Computed values

According to MS-B86bl, orthorhombic RbCO in Fmmm has a volume per atom of 20.3 Å^3/atom.
According to r2SCAN, rhombohedral Sc$_4$RhInGa$_2$ in R-3m has a volume per atom of 19.1 Å^3/atom.
At the PBEsol level, monoclinic HfTi$_2$MoN$_4$ in P2/m shows a volume per atom of 10.0 Å^3/atom.
At the r2SCAN level, tetragonal CuFeSb in P4/nmm shows a volume per atom of 15.9 Å^3/atom.
According to PBEsol, monoclinic CsNa$_2$TaSe$_3$S in Cm has a volume per atom of 31.1 Å^3/atom.
According to HSE06+D3, InSe in R-3m has a volume per atom of 30.3 Å^3/atom.
At the EAM (force field) level, monoclinic FeCo$_4$Pd$_3$Pt$_3$Cu in Pm shows a volume per atom of 12.9 Å^3/atom.
According to r2SCAN, ZrTa7C4 in P3m1 has a volume per atom of 14.2 Å^3/atom.
At the PBEsol level, tetragonal NiAu$_2$Zn$_3$ in P4/mmm shows a volume per atom of 14.0 Å^3/atom.
According to PET-OMAD-S (machine-learned potential), cubic Cd$_2$Si in Fm-3m has a volume per atom of 21.5 Å^3/atom.
According to CHGNet 0.3.0 (machine-learned potential), fcc thulium has a volume per atom of 30.2 Å^3/atom. As measured, Tm (P63/mmc) has a volume of 30.27 Å³/atom (diffraction).
According to HSE06, CaV2O6 in C2/m has a volume per atom of 15.1 Å^3/atom.
At the HSE06 level, monoclinic Y$_3$Ag$_2$Ga in C2/m shows a volume per atom of 23.8 Å^3/atom.
According to BEEF-vdW, monoclinic Mg$_2$PbSnTe$_4$ in P2/m has a volume per atom of 31.3 Å^3/atom.
At the r2SCAN level, monoclinic La$_4$AuZn$_2$Al in C2/m shows a volume per atom of 26.9 Å^3/atom.
According to SevenNet-0 (machine-learned potential), monoclinic WAs$_4$ in C2/c (remark: doubtful: it relaxed to a cell whose proportions differ from the given one's by over 8%) has a volume per atom of 20.0 Å^3/atom.
At the PBEsol level, tetragonal Rh$_4$Ni$_3$Ge in I4/mmm shows a volume per atom of 12.4 Å^3/atom.
According to HSE06, orthorhombic cesium tribromide (CsBr$_3$) in Pnma has a volume per atom of 42.6 Å^3/atom.
According to r2SCAN, LaHf2Ir2 in I4/mmm has a volume per atom of 22.4 Å^3/atom.
According to PET-OMat-S (machine-learned potential), hexagonal ScCuIn in P6$_3$/mmc has a volume per atom of 19.0 Å^3/atom.
At the SCAN+rVV10 level, rhombohedral HgAl$_2$SnO$_6$ in R-3 shows a volume per atom of 12.5 Å^3/atom.
According to r2SCAN, tetragonal PbSnTe$_2$ in P4/mmm has a volume per atom of 33.6 Å^3/atom.
According to PBEsol, VMo in Fd-3m has a volume per atom of 14.1 Å^3/atom.
At the MACE-MPA-0+D3(BJ) (machine-learned potential) level, Ga2AlN3 in C2221 shows a volume per atom of 11.1 Å^3/atom.
At the MACE-MPA-0 (machine-learned potential) level, tetragonal ScZr$_2$Ni$_2$ in P4/mbm shows a volume per atom of 18.0 Å^3/atom.
At the r2SCAN+rVV10 level, monoclinic Sr$_4$Mg$_3$Zn$_2$ in C2/m shows a volume per atom of 32.8 Å^3/atom.
At the HSE06 level, orthorhombic InAl$_3$P$_2$As$_2$ in Amm2 shows a volume per atom of 22.9 Å^3/atom.
At the CHGNet 0.3.0 (machine-learned potential) level, orthorhombic BaIr$_2$In$_5$ in Immm (remark: doubtful: it relaxed to a cell whose proportions differ from the given one's by over 8%) shows a volume per atom of 24.5 Å^3/atom.
According to PBEsol, rhombohedral HfZrIrW$_3$ in R3m has a volume per atom of 17.5 Å^3/atom.
At the HSE06 level, Rb3K2LiBi2 in R-3m shows a volume per atom of 42.2 Å^3/atom.
At the PBEsol level, Ir3Cu4Al3 in P2/m shows a volume per atom of 13.5 Å^3/atom.
At the r2SCAN+rVV10 level, monoclinic YScMn$_2$CSi$_2$ in Cm shows a volume per atom of 14.9 Å^3/atom.